Calculated properties

CdI2-type FeBr₂ was studied in r2SCAN+rVV10, where its net magnetic moment μ equals 0.00 μB per atom. In the lab, it shows a saturation moment per atom of 1.416 μB (in a saturating field, 4.2 K, magnetization above the metamagnetic transition at 3.15 T). Within DFT-r2SCAN, orthorhombic ScNiRu (No. 74) is found to have a net magnetic moment μ of 0.00 μB per atom. VNi (P4/mmm) was studied in DFT-PBE, where its net magnetic moment μ equals 0.00 μB per atom. BaY2NiO5 (Immm) was studied in r2SCAN+U, where its net magnetic moment μ equals 0.00 μB per atom. Within DFT-r2SCAN, BaCu5S4 (Imm2) is found to have a net magnetic moment μ of 0.00 μB per atom. tetragonal ordered Cd₀.₅Zn₀.₅Se (No. 115) was studied in r2SCAN+rVV10, where its net magnetic moment μ equals 0.00 μB per atom. tetragonal LiSc₄Ru₃ (No. 123) was studied in DFT-r2SCAN, where its net magnetic moment μ equals 0.00 μB per atom. rhombohedral (H₃O)Br (No. 160) was studied in DFT-r2SCAN, where its net magnetic moment μ equals 0.00 μB per atom. orthorhombic ThTcSi (No. 62) was studied in DFT-r2SCAN, where its net magnetic moment μ equals 0.00 μB per atom. monoclinic Ba₄Pd₁₁Cd₂ (No. 12) was studied in DFT-r2SCAN, where its net magnetic moment μ equals 0.00 μB per atom. Ca3Cu2Si2 (Immm) was studied in DFT-r2SCAN, where its net magnetic moment μ equals 0.00 μB per atom. Within DFT-PBE, trigonal YZrOs₄ (No. 164) is found to have a net magnetic moment μ of 0.00 μB per atom. AcPt2Si2 (P4/nmm) was studied in DFT-r2SCAN, where its net magnetic moment μ equals 0.00 μB per atom. rhombohedral DyPaO₄ (No. 166) was studied in DFT-r2SCAN (remark: 4f moments left out), where its net magnetic moment μ equals 0.00 μB per atom. Within DFT-PBE, L12 CuAu₃ is found to have a net magnetic moment μ of 0.00 μB per atom. Bi2Ge6O15 (P63/m) was studied in DFT-r2SCAN, where its net magnetic moment μ equals 0.00 μB per atom. tetragonal CsLaRu₄As₄ (No. 123) was studied in DFT-PBE, where its net magnetic moment μ equals 0.00 μB per atom. MgSO4·H2O (C2/c) was studied in DFT-r2SCAN, where its net magnetic moment μ equals 0.00 μB per atom. Within DFT-r2SCAN, tetragonal LuCo₂B₂C (No. 139) is found to have a net magnetic moment μ of 0.00 μB per atom. rhombohedral CaPd₃ (No. 166) was studied in DFT-r2SCAN, where its net magnetic moment μ equals 0.00 μB per atom. Within DFT-PBE, LaZrPt (I4/mmm) is found to have a net magnetic moment μ of 0.00 μB per atom. trigonal ScGeAsO₆ (No. 149) was studied in DFT-r2SCAN, where its net magnetic moment μ equals 0.00 μB per atom. Within DFT-r2SCAN, orthorhombic AcPdCu₄ (No. 65) is found to have a net magnetic moment μ of 0.00 μB per atom. orthorhombic BaCaSiS₄ (No. 62) was studied in DFT-PBEsol, where its net magnetic moment μ equals 0.00 μB per atom.